Computed values

| Compound | Symmetry | Theory | V/N [Å3/atom] | measured |
|---|---|---|---|---|
| Hf4PdIn | P2/m, no. 10 | WC | 20.2 | - |
| Cu2SiO4 | I-42d, no. 122 | PET-OMat-S (machine-learned potential) | 11.5 | - |
| MoRh | Cmmm, no. 65 | HSE | 14.2 | - |
| chalcopyrite copper aluminum disulfide | - | r²SCAN | 18.4 | volume = 18.57 Å³/atom (diffraction) |